Al4Cu3Ag2Ni3 [P3m1, No. 156]
functional: PBEsol
ΔHf: -0.25 eV per atom

Ni9YMg2 [R-3m, No. 166]
functional: PBE
ΔHf: -0.28 eV per atom

BaTe3 [P-421m]
functional: PET-OMat-S (machine-learned potential)
ΔHf: -0.89 eV per atom

ZrS2 [Fd-3m, No. 227]
functional: PBEsol
ΔHf: -1.57 eV per atom
experiment: ZrS2 (P-3m1): formation enthalpy -135.3 kcal/mol (298 K)

Nb2Ta4N3 [Cm, No. 8]
functional: PBE
remark: doubtful: it includes the strain energy of another functional's geometry
ΔHf: -0.94 eV per atom

V4ZrN5 [R-3m]
functional: PET-OMat-S (machine-learned potential)
ΔHf: -1.13 eV per atom

HfTiO4 [P-4m2]
functional: LDA
ΔHf: -3.67 eV per atom
experiment: HfTiO4 (orthorhombic alpha-PbO2 type, disordered, Pbcn): formation enthalpy -2034 kJ/mol (powder, 298 K, oxide-melt solution calorimetry with tabulated oxide enthalpies)

TaWN2 [Pmm2], Pmm2 order with 33% unlike pairs
functional: PET-MAD-S 1.6 (machine-learned potential)
ΔHf: -0.76 eV per atom

TlY2P3 [P-6m2, No. 187]
functional: PET-MAD-S 1.6 (machine-learned potential)
ΔHf: -0.94 eV per atom

TiSnBa2O6 [P4/mmm, No. 123], input geometry: Pmm2, No. 25
functional: LDA
remark: doubtful: it includes the strain energy of another functional's geometry
ΔHf: -3.05 eV per atom

LuLaO3 [C2/m, No. 12]
functional: PBE
ΔHf: -3.49 eV per atom

ordered Zr0.5Ti0.5Si [Pmmm, No. 47]
functional: MACE-MPA-0 (machine-learned potential)
ΔHf: -0.53 eV per atom

Cu4SnN4 [P-43m]
functional: r²SCAN
remark: doubtful
ΔHf: 0.67 eV per atom

Mg16La6CrCd6 [Fm-3m]
functional: PBE
ΔHf: -0.16 eV per atom

V4Mn3AgO12 [C2/m]
functional: PBE+U
ΔHf: -2.15 eV per atom

CdCl2-type NiI2 [R-3m, No. 166]
functional: LDA
remark: not the ground state
ΔHf: -0.39 eV per atom
experiment: formation enthalpy -86 kJ/mol (hexagonal)

Cu2AgTaTi [I4mm, No. 107]
functional: PBEsol
ΔHf: 0.08 eV per atom

TiSnSrBaO6 [Pmmm, No. 47]
functional: SevenNet-0 (machine-learned potential)
ΔHf: -2.69 eV per atom

ordered GaSe0.75S0.25 [P3m1, No. 156]
functional: PBE+D3(BJ)
ΔHf: -0.59 eV per atom

Cr4CN3 [Cmmm, No. 65]
functional: MACE-MPA-0 (machine-learned potential)
ΔHf: -0.30 eV per atom

ordered SnS1.5Se0.5 [P3m1, No. 156]
functional: PBE
remark: doubtful: it includes the strain energy of another functional's geometry
ΔHf: -0.29 eV per atom

GaAlNSb [Pmm2]
functional: WC
remark: doubtful: it includes the strain energy of another functional's geometry
ΔHf: -0.24 eV per atom

NbVN2 [P4/mmm]
functional: AM05
remark: doubtful: it includes the strain energy of another functional's geometry
ΔHf: -1.25 eV per atom

Hg4Zn4S3Te5 [P3m1]
functional: MACE-MPA-0 (machine-learned potential)
ΔHf: -0.32 eV per atom